With HSE06, we obtain for Ga1 In2 N3 (P3m1) a calculated widest gap in the density of states around EF of 0.954 eV and a calculated highest occupied to lowest unoccupied eigenvalue gap of 0.954 eV. With PBE0, we obtain for Cd3Zn3S4Se2 (P3m1) a calculated widest gap in the density of states around EF of 2.616 eV and a calculated highest occupied to lowest unoccupied eigenvalue gap of 2.616 eV. With PBEsol+U, we obtain for Cd1 O4 Zn3 (Amm2) a calculated widest gap in the density of states around EF of 0.767 eV and a calculated highest occupied to lowest unoccupied eigenvalue gap of 0.767 eV. In experiments on Cd1 O4 Zn3 (alloy, P63mc), the band gap is 2.46 eV (film, near-band-edge luminescence). Calculations on a neutral native Ga interstitial (Gaᵢ) in Ga3 In1 N4 (P6₃mc) (48-atom host supercell) with HSE06 yield a calculated widest gap in the density of states around EF of 1.736 eV, a calculated highest occupied to lowest unoccupied eigenvalue gap of 0.103 eV, a total magnetization of the cell of 0.981 μ_B and a maximum local spin moment of 0.096 μ_B. Experiment gives Ga3 In1 N4 (alloy, P63mc) a band gap of 2.55 eV (film, 105 nm, 295 K, optical transmission). With RPBE, we obtain for a Ti dopant on an Al site (Ti_Al) (next to 4 P) in Al3 As1 P2 (I-4m2) (1 in every 15 substituted) a calculated widest gap in the density of states around EF of 1.189 eV and a calculated highest occupied to lowest unoccupied eigenvalue gap of 0.000 eV. With HSEsol, we obtain for a Cl dopant on an O site (Cl_O) (site 2 of 2) in a sheet of MoO₂Br₂ (molybdenum dibromide dioxide) (dopant: Cl, 12.5%) a calculated widest gap in the density of states around EF of 0.772 eV, a calculated highest occupied to lowest unoccupied eigenvalue gap of 0.454 eV, a total magnetization of the cell of 1 μ_B and a maximum local spin moment of 0.618 μ_B. Calculations on a neutral Cl monovacancy (V_Cl) in AlCl₃ (aluminum trichloride) (R-3c) (32-atom host supercell) with PBE+D3(BJ) yield a calculated widest gap in the density of states around EF of 2.891 eV and a calculated highest occupied to lowest unoccupied eigenvalue gap of 0.000 eV. Calculations on Al4 As3 Sb1 (P-42m) (+1.5% biaxial strain in the (001) plane) with LDA yield a calculated widest gap in the density of states around EF of 0.590 eV and a calculated highest occupied to lowest unoccupied eigenvalue gap of 0.590 eV. With HSE06@PBE, we obtain for a neutral Si-on-Ge antisite (Si_Ge) (next to 4 Ge) in Ge2 Si3 (Cm) (30-atom host supercell) (remark: doubtful: the k-points may have missed a band edge, or a crossing of bands) a calculated widest gap in the density of states around EF of 1.177 eV and a calculated highest occupied to lowest unoccupied eigenvalue gap of 1.177 eV. With r2SCAN+rVV10, we obtain for Al1 In1 N2 (R-3m) a calculated widest gap in the density of states around EF of 2.543 eV and a calculated highest occupied to lowest unoccupied eigenvalue gap of 2.543 eV. When Al0.5In0.5N (alloy, wurtzite, P63mc) is measured, the optical gap is 2.56 eV (film, sputtered on sapphire, degenerate n-type 10^20-10^21 cm-3, Burstein-Moss shifted). With PBE+D3, we obtain for Cd1 Te2 Zn1 (P-4m2) a calculated widest gap in the density of states around EF of 0.737 eV and a calculated highest occupied to lowest unoccupied eigenvalue gap of 0.737 eV. With HSE06@PBE, we obtain for a Bi dopant on a Ca site (Bi_Ca) in Ca1 F4 Sr1 (P4/mmm) (1 in every 4 substituted) a calculated widest gap in the density of states around EF of 5.150 eV, a calculated highest occupied to lowest unoccupied eigenvalue gap of 1.763 eV, a total magnetization of the cell of 1 μ_B and a maximum local spin moment of 0.326 μ_B. With mBJ, we obtain for Pb4S2SeTe (P2/m) a calculated widest gap in the density of states around EF of 0.905 eV and a calculated highest occupied to lowest unoccupied eigenvalue gap of 0.905 eV. With HSE06, we obtain for V substituting for Mo in WMoSe4 (C2/m) (1 in 4) a calculated widest gap in the density of states around EF of 0.742 eV and a calculated highest occupied to lowest unoccupied eigenvalue gap of 0.000 eV. When Mo0.5W0.5Se2 (monolayer, P63/mmc) is measured, the optical gap is 1.63 eV (monolayer, 12 K, photoluminescence). Calculations on Cl substituting for Se (site 5 of 7) in Sn4SSe7 (P3m1) (1 in 21) with r2SCAN+rVV10 yield a calculated widest gap in the density of states around EF of 0.576 eV and a calculated highest occupied to lowest unoccupied eigenvalue gap of 0.000 eV. With optB88-vdW, we obtain for S substituting for Te (next to 3 W) in MoWTe4 (P-6m2) (1 in 16) a calculated widest gap in the density of states around EF of 0.670 eV and a calculated highest occupied to lowest unoccupied eigenvalue gap of 0.670 eV.